Calculated properties

formula, symmetry, case, experimental value, functional, remark, result
Au3Zn, P4/mmm, -, Au3Zn (Cmce): volume 16.26 Å³/atom (diffraction), SOGGA11, -, atomic volume 17 A^3/atom
Mn2RuSi, F-43m, -, -, HSE, -, computed energy band gap 0.0 eV
ScSb2Se2S2Br, C2/m, -2% uniaxial strain along [010], -, r²SCAN+D3(BJ), -, lattice constant a 12.67 Å; unit-cell parameter b 3.728 Å; c 9.530 Å; density ρ 4.918 g cm⁻³; average nearest-neighbour interatomic distance 2.682 Å; shortest Se–neighbor distance in the first coordination shell 2.663 Å
CdGeAsSb, Cc, -1% biaxial strain in the (100) plane, -, PBE0-1/3, -, atomic volume 27 A^3/atom
Cd2Sn2BiAs3, C2, -, -, PET-MAD-S 1.6 (machine-learned potential), -, lowest ω_opt(Γ) (< 0 if imaginary) 36.81 cm⁻¹
Sn2GeSi, P-4m2, -, -, r²SCAN, doubtful: the gap is so narrow that the bands may be inverted, CBM effective mass 0.02 mₑ
A15 Ta3Au, -, -, volume 17.78 Å³/atom (diffraction), MACE-MPA-0 (machine-learned potential), -, atomic volume 17 A^3/atom
MgBeSi2As4, I-4, -, -, r²SCAN, -, atomic volume 21 A^3/atom
defect chalcopyrite CdAl2Te4, I-4, -, -, DFT-LDA, -, CBM effective mass 0.30 mₑ
CaMg5P4, P-3m1, -, -, SG4, -, CBM effective mass 0.40 mₑ
Zr4SnC2As, P-6m2, -, -, HSE, -, E_form -1.1 eV/atom
Co2CuAl, Fm-3m, -, -, MACE-MPA-0 (machine-learned potential), -, K_0 171 GPa